First-principles data

## rhombohedral Ac2CCl2 (R-3m, rhombohedral)
r²SCAN+D4 results
average volume per atom: 29 A^3/atom

## rhombohedral K2LuS4Sc (R-3m, rhombohedral)
DFT-HSE06 results
average volume per atom: 24 A^3/atom

## tetragonal CK4O4 (I-4, tetragonal)
DFT-r2SCAN results
average volume per atom: 16 A^3/atom

## monoclinic MoO10P2Ti (C2/c, monoclinic)
r²SCAN+rVV10 results
average volume per atom: 11 A^3/atom

## trigonal BiCu2S4Y (P3m1, trigonal)
DFT-PBEsol results
average volume per atom: 20 A^3/atom

## hexagonal La3NY2 (P6_3/mmc, hexagonal)
DFT-r2SCAN results
average volume per atom: 28 A^3/atom

## antifluorite sodium oxide
DFT-r2SCAN results
average volume per atom: 14 A^3/atom
experiment: volume = 14.25 Å³/atom (diffraction)

## Pr2Pt8B (Amm2)
r²SCAN+rVV10 results
average volume per atom: 18 A^3/atom

## orthorhombic sodium gallium hydride (NaGaH4) (Cmcm, orthorhombic)
DFT-r2SCAN results
average volume per atom: 13 A^3/atom
experiment: volume = 13.32 Å³/atom (diffraction)

## Hg7Te6I2 (Imm2)
DFT-r2SCAN results
average volume per atom: 37 A^3/atom

## rhombohedral sulfur hexachloride (SCl6) (R-3, rhombohedral)
r²SCAN+rVV10 results
average volume per atom: 23 A^3/atom

## trigonal BaPt2Ra3 (P-3m1, trigonal)
DFT-r2SCAN results
average volume per atom: 49 A^3/atom

## Cu2GeTe2 (P-3m1)
DFT-r2SCAN results
average volume per atom: 22 A^3/atom

## tetragonal As2BaSi2 (P4_2mc, tetragonal)
DFT-r2SCAN results
average volume per atom: 25 A^3/atom

## orthorhombic ordered W0.5Mo0.5B (Amm2, orthorhombic)
DFT-r2SCAN results
average volume per atom: 10 A^3/atom

## trigonal BiBr6Li3 (P31m, trigonal)
DFT-r2SCAN results
average volume per atom: 30 A^3/atom

## orthorhombic MoTa (Cmmm, orthorhombic)
DFT-r2SCAN results
average volume per atom: 17 A^3/atom

## Sb3AsO2S4 (P1)
r²SCAN+D4 results
average volume per atom: 22 A^3/atom

## orthorhombic F3IK2Pd (Amm2, orthorhombic)
DFT-r2SCAN results
average volume per atom: 22 A^3/atom

## monoclinic K4LiNb3O10 (Cm, monoclinic)
DFT-r2SCAN results
average volume per atom: 15 A^3/atom

## Na2LiCoF6 (P-31m)
r²SCAN+U results
average volume per atom: 12 A^3/atom

## tetragonal sodium tetrachloroiodate (NaICl4) (P4/mbm, tetragonal)
DFT-r2SCAN results
average volume per atom: 29 A^3/atom

## LiC8 (R3m)
r²SCAN+rVV10 results
average volume per atom: 9 A^3/atom

## orthorhombic Ac2RuZn (Amm2, orthorhombic)
DFT-r2SCAN results
average volume per atom: 28 A^3/atom